Calculated properties

[r²SCAN] NaAgBeSiS₄ (No. 82): V/N = 19.6 Å3/atom
[r2SCAN+rVV10] Cd₂Al₄Cr₃Te₁₂ (No. 12): V/N = 30.5 Å3/atom
[r²SCAN] Y₄SiN₄ (No. 63): V/N = 14.8 Å3/atom
[r2SCAN+rVV10] MgHgTe₂ (No. 156): V/N = 34.1 Å3/atom
[r²SCAN] RhPd₃Si₂ (No. 189): V/N = 14.0 Å3/atom
[r²SCAN] LiZn₆Mo₁₆TcO₅₆ (No. 1): V/N = 18.1 Å3/atom
[r²SCAN] CuV₄S₈ (No. 216), spin-unpolarized: V/N = 16.8 Å3/atom
[r²SCAN] Ca₂SiSe₄ (No. 62): V/N = 28.4 Å3/atom
[r²SCAN] Mg5Tl2In12Si5Sb2As2P20 (C2): V/N = 24.9 Å3/atom
[r²SCAN] HfFeCo (No. 74): V/N = 14.1 Å3/atom
[HSE06] AlTiO2(AsO4) (C2): V/N = 12.7 Å3/atom
[r2SCAN+rVV10] alpha-CuInSe₂: V/N = 24.2 Å3/atom; vs experiment: volume = 24.30 Å³/atom (293 K, diffraction)
[r²SCAN] Ti₂W₁₁Al (No. 65), spin-unpolarized: V/N = 15.8 Å3/atom
[r²SCAN] In₅Nb₁₂O₃₂ (No. 10): V/N = 15.5 Å3/atom
[r²SCAN] LaCu₂Si (No. 194): V/N = 18.6 Å3/atom
[r2SCAN+rVV10] FeNiGa4 (P4/mmm): V/N = 14.9 Å3/atom
[r2SCAN+rVV10] Ge₂ON₂ (No. 36): V/N = 13.6 Å3/atom; vs experiment: volume = 13.68 Å³/atom (diffraction)
[r2SCAN+U+rVV10] NaNi₂CoO₆ (No. 10): V/N = 10.9 Å3/atom
[PBE0] CaAl₂ThO₆ (No. 31): V/N = 10.4 Å3/atom
[r2SCAN+rVV10] LuAl₃Te₆ (No. 163): V/N = 40.3 Å3/atom
[r2SCANh] FeAsO₃ (No. 12): V/N = 17.8 Å3/atom
[r²SCAN] CaLaTaO₄F₂ (No. 2): V/N = 13.8 Å3/atom
[r²SCAN] Ba₄Zn₄Ge₁₉ (No. 217): V/N = 22.8 Å3/atom
[r2SCAN+rVV10] ZnP2 (P41212): V/N = 19.4 Å3/atom; vs experiment: volume = 19.82 Å³/atom (diffraction)